Measurements on Ga2S3 (Cc) find a volume of 21.34 Å³/atom (294 K, diffraction). Ga2S3 (I-42d) was studied in r²SCAN, where its volume equals 21 Å³/atom. CaPdZnSi₂ (I4̄m2, tetragonal) was studied in r²SCAN, where its volume equals 17 Å³/atom. Sr₂Au₃ (R3̄m, rhombohedral) was studied in r2SCAN+rVV10, with faces that a learned potential relaxed and DFT didn't, where its formation energy of a 5 nm particle, from slabs that a learned potential relaxed and DFT didn't equals -0.533 eV per atom. Ba₇RuBi₂ (Cmc2₁, orthorhombic) was studied in r2SCAN+rVV10, where its calculated band gap equals 0.0 eV.